Computed values

SnFeGe (Ima2), spins alternating (110) planes | GGA-PBEsol | density: 8.510 g/cm3 | nearest-neighbor distance averaged over all atoms: 2.595 angstrom
3C-silicon carbide, +2% biaxial strain in the (111) plane | DFT-LDA | average ε∞: 7.086 | static refractive index n(0) averaged over directions: 2.662 | extraordinary minus ordinary refractive index: -0.036; vs measured: unstrained SiC (3C, F-43m): electronic permittivity = 6.52 (300 K); unstrained SiC (cubic, F-43m): refractive index = 2.65 (at 589 nm); unstrained SiC (hexagonal (synthetic moissanite), P63mc): size of the birefringence = 0.043 (single crystal, at 589 nm)
ordered Zr0.5Hf0.5O2 (P-4m2) | GGA-PBE | unit-cell parameter a: 3.612 angstrom | c: 5.262 angstrom | density: 8.074 g/cm3 | nearest-neighbor distance averaged over all atoms: 2.076 angstrom | shortest bond length from Zr to its first coordination sphere: 2.079 angstrom | largest Zr–ligand distance in the first coordination shell: 2.079 angstrom
AgTa2S4, 2D sheet | PBE+SOC | workfunction: 5.61 eV
Dy2FeC4 (Ibam) | GGA-PBE | volume: 12.9 A^3/atom
Ga3PAs2 (I-4m2) | PBE+D3 (remark: without LO-TO splitting) | maximum zone-center phonon frequency (no LO-TO splitting): 344 cm^-1
ordered HgSe0.25Te0.75 (R3m) | Stillinger-Weber (force field) | lowest zone-center optical phonon frequency (negative if imaginary): 26.50 cm^-1
AgCd2AlTe4 (Pmm2) | r²SCAN | volume: 33.2 A^3/atom
ordered Ta0.625Nb0.375C (R3m), +1.5% uniaxial strain along [0001], other dimensions held | GGA-PBE | density of states within about 0.4 eV of the Fermi energy: 0.349 states/eV per atom | energy difference ΔE with respect to the unstrained lattice: 4.155 meV per atom | axial stress under uniaxial loading (tensile positive): 7.920 GPa
SiSn (Imm2), -1.2% biaxial strain in the (001) plane | GGA-PBEsol | volume: 26.4 A^3/atom
Ta2V2CN3 (C2/m) | GGA-PBE | volume: 9.8 A^3/atom
zinc-blende AlAs (F-43m) | LAK (remark: without LO-TO splitting) | maximum zone-center phonon frequency (no LO-TO splitting): 363 cm^-1; vs measured: highest zone-centre phonon = 363 cm⁻¹ (zinc blende, Raman)
Na2LiF3 (P-3m1), +2% biaxial strain in the (0001) plane | GGA-PBE | volume: 11.7 A^3/atom
Nb2Zr3N5 (R-3m) | r²SCAN+rVV10+SOC | density of states within about 0.2 eV of the Fermi energy: 0.371 states/eV per atom
PbHgS2 (R-3m), at 1 GPa | r²SCAN | volume: 23.4 A^3/atom
CoAs (P63/mmc) | PW91 | density of states within about 0.2 eV of the Fermi energy: 0.730 states/eV per atom
ordered Sn0.25Ge0.25Si0.5O2 (P1), +1.6% uniaxial strain along [001] | PET-OMat-S (machine-learned potential) | volume: 17.8 A^3/atom
zinc metatitanate (ZnTiO3) (R-3), on the lattice of CdTiO3 | HSEsol | computed band gap: 4.60 eV; vs measured: unstrained ZnTiO3 (R-3): band gap = 3.06 eV
Cr2CoV6O18 (P-1) | PBE+U | magnetic moment per atom: 0.33 μB/atom
L12 Pd3Au, +2% biaxial strain in the (110) plane, other dimensions held | r²SCAN (remark: without LO-TO splitting) | maximum zone-center phonon frequency (no LO-TO splitting): 181 cm^-1
AlCNi3 (Pm-3m), -2.25% biaxial strain in the (001) plane | GGA-PBE | volume: 10.4 A^3/atom
InScPBr (P4mm) | LAK (remark: doubtful: the gap is so narrow that the bands may be crossed or inverted) | computed min. direct gap: 0.030 eV
CuPt-ordered InP0.5As0.5 (R3m), +1% uniaxial strain along [0001], other dimensions held | GGA-PBE | nearest-neighbor distance averaged over all atoms: 2.613 angstrom | shortest bond length from P to its first coordination sphere: 2.594 angstrom | largest P–ligand distance in the first coordination shell: 2.611 angstrom
Sr2ZrRuO6 (C2/m), +1.5% uniaxial strain along [100], other dimensions held | GGA-PBE | density of states within about 0.2 eV of the Fermi energy: 0.274 states/eV per atom | spin polarization near EF: -98.43 % | maximum atom-resolved spin moment: 1.349 μB | energy difference ΔE with respect to the unstrained lattice: 2.406 meV per atom | axial stress under uniaxial loading (tensile positive): 3.723 GPa